Calculated properties

We ran DFT-PBEsol on MgCdSe2 [#115] and found that its elastic stiffness c13 is 44.32 GPa, its elastic stiffness c33 is 59.29 GPa, its elastic stiffness c44 is 22.26 GPa, its ν_H is 0.363, its polycrystalline P-wave velocity is 3.948 km s⁻¹ and its S-wave velocity of the polycrystalline material is 1.832 km s⁻¹. We ran MACE-MPA-0 (machine-learned potential) on Sc2RePt3Si4 [#115] and found that its E_form is -0.9 eV atom⁻¹. We ran DFT-HSE06 on wurtzite-derived BeSiN2 (under biaxial strain of -1.5% in the (001) plane) and found that its cell length a is 4.887 Å, its unit cell dimension b is 5.642 Å, its unit cell dimension c is 4.681 Å, its mass density is 3.351 g/cc, its average nearest-neighbor distance is 1.723 Å and its d_min(Si–first shell) is 1.718 Å. Experimentally, BeSiN2 (Pna21) has a = 4.977, b = 5.747, c = 4.674 Å (diffraction, on the paper's own axes). Experimentally, unstrained BeSiN2 (Pna21) has a density of 3.24 g/cm³ (298 K, X-ray). When C3H9ClSi [#11] (under 2 GPa pressure) is calculated with TM, the CBM effective mass is 0.58 m0. We ran DFT-r2SCAN on Ag2GeS3 [#9] (+3% biaxial strain in (001), no Poisson relaxation) (remark: doubtful) and found that its directionally averaged hole effective mass (harmonic mean) is 0.590 m0. We ran DFT (LDA) on Ni2Cu [Immm] and found that its magnetization M is 0.2 μ_B/atom. We ran rVV10 on CH8N4O4Te [#2] (under biaxial strain of -1% in the (100) plane) (remark: doubtful: the cell isn't fully relaxed) and found that its volume per atom is 9 A^3/atom. We ran SevenNet-l3i5+D3(BJ) (machine-learned potential) on CI3F3Si [#12] and found that its E_form is -1.1 eV atom⁻¹. We ran PBEsol+DMFT on LuRhIn5 [P4/mmm] and found that its maximum PM-phase persistent d-shell moment is 0.029 μB, its maximum instantaneous local moment of a d shell is 1.114 μB and its quasi-particle mass in units of the bare band mass is 1.019. We ran MACE-MPA-0 (machine-learned potential) on Ni8Li3ZnGe4 [#139] and found that its E_form is -0.2 eV atom⁻¹. We ran MN12-SX on V4CrMn [#123] and found that its calculated E_g is 0.0 eV. When Ni6CuAgGa4 [#139] (under biaxial strain of +1% in the (100) plane) is calculated with DFT-r2SCAN, the volume per atom is 12 A^3/atom.